DFT results

Formula & Space group & System & experiment & Method & Remark & Result \\
\hline
PtNiGeSi & P21/m & - & - & MACE-MPA-0 (machine-learned potential) & - & lowest ω_opt(Γ) (< 0 if imaginary) 76.43 cm-1 \\
HfGeSnSiO8 & I-4m2 & - & - & PBEsol & - & volume per atom 11.1 Å³/atom \\
TaAl(10-10) slab & R-3m, #166 & 5.9 Å film & - & PBE & - & work function Φ 4.13 eV \\
In2AlGa3Sb2As4 & C2, #5 & - & - & r2SCAN & - & calculated energy band gap 0.30 eV \\
GeSc2SeTe3 & Imm2 & (010) surface, 8.8 Å film & - & PBE & - & valence band maximum below the vacuum level 4.63 eV \\
CaBi2(0 0 1) slab & Cmcm, #63 & 6.8 Å film & - & r2SCAN & - & electronic density of states near the Fermi level (within about 0.2 eV) 0.935 states/eV per atom \\
Cd4Se3Te & Pmm2, #25 & cadmium-site aluminum (next to 4 Se), 12.5% Al & - & r2SCAN & - & a 4.417 angstrom; lattice constant b 8.877 angstrom; lattice constant c 6.146 angstrom; avg. dopant–NN distance (4 neighbors) 2.453 angstrom; lattice volume change on a per-atom basis -0.890 % \\
HfSiC2 & P3m1, #156 & - & - & r2SCAN & - & a 3.364 angstrom; lattice constant c 5.352 angstrom \\
marcasite-type RuSb2 & - & - & a = 5.951, b = 6.674, c = 3.179 Å (diffraction, on the paper's own axes), density 9.063 g/cm³ (loellingite, 298 K) & PBEsol & - & a 5.955 angstrom; lattice constant b 6.663 angstrom; lattice constant c 3.175 angstrom; crystal density 9.084 g/cm³; average nearest-neighbor distance ⟨dNN⟩ 2.615 angstrom; min. internuclear distance 2.615 angstrom \\
hexagonal MoTe2 & - & - & - & rev-vdW-DF2 & - & mh* (harmonic average over directions) 1.283 m_e \\
InTaS2Se2 & P21/c, #14 & - & - & r2SCAN & - & formation enthalpy -0.64 eV per atom \\
InAlO3 & Cm, #8 & - & - & MACE-MPA-0 (machine-learned potential) & - & bulk modulus B0 158 GPa \\
Pd12ZrGe2Si3 & P-6, #174 & - & - & PET-OMAD-S (machine-learned potential) & - & formation enthalpy -0.69 eV per atom \\
Si3CGe2(1 0 0) slab & I-4m2, #119 & 7.2 Å film & - & PBE & - & electronic density of states near the Fermi level (within about 0.2 eV) 0.241 states/eV per atom \\
CdZn4S4Te(0 1 0) slab & R3m, #160 & 4.0 Å film & - & PBE & - & surface energy per unit area 0.19 J m-2 \\
GeSi3(11-20) slab & P3m1, #156 & 7.8 Å film, hydrogen-capped & - & PBE & - & film thickness t between the outermost non-hydrogen atom centers 5.862 angstrom; d_min (non-H atoms only) 2.358 angstrom \\
beta-tin Si(0 0 1) slab & I41/amd, #141 & 7.2 Å film & Si (Fd-3m): work function 4.85 eV (single crystal, (001) face, 2x1 reconstructed clean surface) & RPBE & - & work function Φ 4.39 eV \\
permingeatite (Cu3SbSe4) & - & selenium-site sulfur, 1 in 16 & - & PBE+D3(BJ) & doubtful: it includes the strain energy of another functional's geometry & substitutional energy -0.32 eV \\
BiSbBr6 & C2 & sheet, 2 layers & - & PBE+D3(BJ) & - & calculated energy band gap 2.44 eV \\
TaNbO5 & Pmn21 & N substituting for O (next to 2 Nb and 1 Ta), 1 in 20 & - & PBE & - & substitutional energy 4.64 eV \\
Ga2Al3As5(11-20) slab & R3m, #160 & 6.1 Å film & - & PBE & - & surface energy per unit area 0.69 J m-2 \\
Rb3Cr2Cl9 & P63/mmc, #194 & chromium-site tungsten, 1 in 4 & - & HSE06 & doubtful: the run may have ended in a false, metastable or unconverged electronic or spin state & calculated widest band gap in the vicinity of the Fermi level 2.088 eV; calculated HOMO-LUMO gap 1.399 eV; total spin moment per cell 10 μB \\
MoP4(0 0 1) slab & C2/c, #15 & 8.2 Å film & - & LDA & - & calculated energy band gap 0.00 eV \\
GaAlNP(0 1 0) slab & Cm, #8 & 8.7 Å film & - & PBE+D3 & - & calculated energy band gap 0.89 eV \\
Pb4SnTe5 & C2/m & neutral Sn-on-Te antisite (next to 5 Pb and 1 Sn), 30-atom cell, from the pure elements & - & PBEsol & doubtful & ΔEf 1.52 eV \\
PbZrS3(0 1 0) slab & Pnma, #62 & 3.7 Å film & - & HSE06@PBE & - & EA 3.45 eV \\
Hg2SeTe(11-20) slab & P3m1, #156 & 4.5 Å film & - & PBE+D3(BJ) & doubtful: it includes the strain energy of another functional's geometry & surface energy per unit area 0.22 J m-2 \\
PdTeSe(0 1 0) slab & P21/c, #14 & 9.6 Å film & - & PBE & - & electronic density of states near the Fermi level (within about 0.2 eV) 0.588 states/eV per atom \\
Zr2IrAuSn2 & R3m & (11-20) surface, 6.8 Å film & - & HSE06 & - & work function Φ 4.38 eV \\
Pb3S2Se & Imm2, #44 & - & - & PBE & - & volume per atom 28.2 Å³/atom \\
KAuS(1 0 0) slab & Cmcm, #63 & 12.5 Å film & - & r2SCAN+D4 & - & valence band maximum below the vacuum level 4.60 eV \\
CdHgSTe & R3m, #160 & neutral interstitial cadmium, 28-atom cell, from the pure elements & - & PBEsol & - & ΔEf 0.66 eV \\